Cd2Hg4Se3Te3 (Cm), neutral Se-on-Te antisite (next to 1 Cd and 3 Hg), 36-atom cell, from the pure elements; DFT-r2SCAN; formation enthalpy: -0.18 eV
ordered In0.5Ga0.5N (Amm2), neutral missing nitrogen atom (v(N)) (site 4 of 5), cell size N_atoms = 32; DFT-HSE06; calculated largest energy gap near the Fermi level: 1.918 eV; calculated energy separation between the highest filled and lowest empty states: 0.000 eV [lab value: In0.5Ga0.5N (alloy, wurtzite, P63mc): band gap 1.75 eV (film, 295 K, optical absorption)]
Au3In4Sn2 (I-4m2), (1 0 0) face, 9.3 Å slab; r2SCAN+SOC; electron work function: 4.43 eV
Ag4Zn3 (I4/mmm), (1 0 0) face, 7.6 Å slab; DFT-PBEsol; electron work function: 4.20 eV